We ran LDA on Sb2Te2SeS (P-1) and found that its bulk modulus is 29 GPa.
We ran HISS+SOC on Au2ZnCl4 (I-42m, #121) and found that its electron effective mass is 0.36 m_e.
We ran r2SCAN on RbAuS (Cmcm, #63) and found that its density is 5.753 g/cm³, its mean distance to the nearest neighbour is 2.671 Å, its lattice constant a is 6.646 Å, its lattice constant b is 8.150 Å, its lattice constant c is 6.704 Å and its mean distance from the Rb site to its 13 nearest neighbours is 3.677 Å. When it is measured, a = 6.639, b = 8.119, c = 6.596 Å (diffraction, on the paper's own axes).
We ran MACE-MPA-0 (machine-learned potential) on KRbS (P6_3/mmc, #194) (remark: without LO-TO splitting) and found that its highest zone-center phonon is 167 cm-1.
When ScAgTe2 (P-4m2, #115) is calculated with r2SCAN, the theoretical smallest direct gap is 2.234 eV.
We ran r2SCAN on BaPdAs2 (Cmcm, #63) and found that its density of states within about 0.2 eV of the Fermi level is 0.320 states/eV per atom.
We ran r2SCAN on SrAcGaO4 (I4mm) and found that its volume is 13.9 Å³/atom.
We ran HSE06 on BaGa4Zn3 (P4/mmm, #123) and found that its volume is 20.9 Å³/atom.
We ran r2SCAN on CdMg3Te4 (R3m) and found that its theoretical smallest direct gap is 2.179 eV. When CdMg3Te4 (alloy, F-43m) is measured, the band gap is 2.8 eV (film).
When CdInAlSe3Te (P1, #1) (uniaxial [100] strain of +1.2%) is calculated with PET-OMat-S (machine-learned potential), the volume is 30.3 Å³/atom.
We ran MACE-MPA-0 (machine-learned potential) on MnCo2Zn4 (R-3m, #166) (fixed MnCo2Al4 cell) (remark: doubtful: the cells may differ in a second way, such as a distortion that only some of them made, so their differences needn't come from the stated change) and found that its lowest optical phonon at the zone centre (negative if imaginary) is 74.09 cm⁻¹.
We ran PET-OMAD-S (machine-learned potential) on InZnGaAl2 (I4mm, #107) and found that its lowest optical phonon at the zone centre (negative if imaginary) is 67.79 cm⁻¹.
We ran SevenNet-l3i5 (machine-learned potential) on Ni3O8 (R-3, #148) (remark: not the ground state) and found that its bulk modulus is 97 GPa.
We ran PBEsol on Pt7Ga (Fm-3m, #225) (fixed Rh7Ga cell) and found that its electron-phonon coupling constant λ is 0.359 and its electrons' mean free path at 300 K is 5.974 nm.
We ran PET-MAD-S 1.6 (machine-learned potential) on W3TaN4 (Pm) and found that its bulk modulus is 283 GPa.
When BaSr3SbBr5 (Imm2, #44) (under biaxial strain of -2.4% in the (010) plane) is calculated with PBEsol (remark: doubtful), the static dielectric constant is 9.0.
When Sr2SiAl7 (P-4m2, #115) is calculated with HSE06, the density of states within about 0.2 eV of the Fermi level is 0.238 states/eV per atom.
We ran LDA on Ca2TeH2 (I4/mmm) and found that its hole mass (harmonic mean over directions) is 0.517 m_e.
We ran HSE06 on Cd2Si2AsP3 (C2, #5) and found that its formation energy is -0.26 eV/atom.
We ran GFN1-xTB (tight binding) on In2GaAlAs4 (P3m1) (remark: without LO-TO splitting) and found that its highest zone-center phonon is 327 cm-1.
We ran PBEsol+D3(BJ) on CdHgS2 (I-42d, #122) and found that its volume is 24.4 Å³/atom.
We ran optPBE-vdW on HfZr3N4 (Pmmm, #47) and found that its volume is 12.1 Å³/atom.
We ran HISS on CsCl-type FeSi (under biaxial strain of +3% in the (001) plane) and found that its lowest optical phonon at the zone centre (negative if imaginary) is 297.8 cm⁻¹.
When rhombohedral S (R-3, #148) (under 1 GPa pressure) is calculated with HSE06+D3 (remark: without LO-TO splitting), the highest zone-center phonon is 497 cm-1. As measured, S (R-3) at ambient pressure has a highest zone-centre phonon of 471 cm⁻¹ (183 K, Raman).